DFT results

1. AlB2-type TaB2 (P6/mmm), at 9 GPa: PBEsol second-order elastic constant C13 240.3 GPa, second-order elastic constant C33 537.0 GPa, second-order elastic constant C44 252.9 GPa, Poisson's ratio (Hill) 0.229, polycrystalline longitudinal sound velocity 7.253 km/s, polycrystalline shear wave velocity 4.300 km/s
2. beta-cristobalite silicon dioxide (I4̄2d, No. 122), +3% biaxial strain in (001), no Poisson relaxation: non-SCC DFTB (tight binding) strain energy 3.893 meV/atom, mean in-plane stress (negative in compression) 1.445 GPa
3. In (I4/mmm): PBEsol V/N 25.6 Å³ per atom; vs lab value: volume 26.02 Å³/atom (diffraction)
4. 2H-SnS2 (P-3m1), +0.75% biaxial strain in the (0001) plane: PBE+D3(BJ) strain perpendicular to the (0001) plane -0.710 %
5. defect chalcopyrite zinc indium selenide: HSE06@PBE calculated energy gap 1.78 eV; vs lab value: band gap 1.82 eV (defect chalcopyrite, photoelectric)
6. TaSi₂C₃ (I4̄m2, No. 119): PBEsol N(E) within ~0.2 eV of E_F 0.355 states/eV per atom, Voigt–Reuss–Hill shear modulus 80.76 GPa, VRH-averaged elastic modulus E 215.0 GPa, second-order elastic constant C11 396.0 GPa, second-order elastic constant C12 77.40 GPa, second-order elastic constant C13 160.0 GPa
7. TiRuAgGa (I4̄m2, No. 119), at the lattice parameters of TiRuAgAl: PET-MAD-S 1.6 (machine-learned potential) Voigt–Reuss–Hill shear modulus 42.50 GPa, VRH-averaged elastic modulus E 117.2 GPa, second-order elastic constant C11 202.0 GPa, second-order elastic constant C12 179.5 GPa, second-order elastic constant C13 119.8 GPa, second-order elastic constant C33 210.2 GPa
8. VNbCN (P3m1, No. 156): SevenNet-l3i5 (machine-learned potential) bulk elastic modulus 323 GPa